1. orthorhombic Pd4Ge2Si3 in Amm2: LDA+SOC density of states within about 0.2 eV of the Fermi level 0.346 states/eV per atom
2. L10 PdFe in P4/mmm: CHGNet 0.3.0 (machine-learned potential) (remark: doubtful: it relaxed to a cell whose proportions differ from the given one's by over 8%) bulk modulus 121 GPa
3. h-boron nitride, +1.5% biaxial strain in the (0001) plane: GFN1-xTB (tight binding) (remark: without LO-TO splitting) highest zone-center phonon 1168 cm-1 [experiment: unstrained BN (hexagonal, AA' stacking, P63/mmc): highest zone-centre phonon = 1367 cm⁻¹ (infrared spectroscopy)]
4. monoclinic WMo2N3 in C2/m: r2SCAN volume 10.0 Å³/atom
5. BiNbZr2H6 in Amm2, at 1.5 GPa: PBE density of states within about 0.2 eV of the Fermi level 0.400 states/eV per atom
6. trigonal MgCdZn2O4 in P3m1, -2% uniaxial strain along [11-20]: PBE hole mass (harmonic mean over directions) 0.655 m_e, energy relative to the unstrained cell 1.778 meV/atom, uniaxial stress, positive in tension -2.036 GPa
7. zincblende iron(II) oxide in F-43m: PBE (remark: not the ground state) magnetic moment 2.01 μB/atom
8. trigonal CoCuSn2 in P-3m1, -1% biaxial strain in the (11-20) plane: PET-MAD-S 1.6 (machine-learned potential) energy relative to the unstrained cell 1.529 meV/atom, mean in-plane stress, positive in tension -1.373 GPa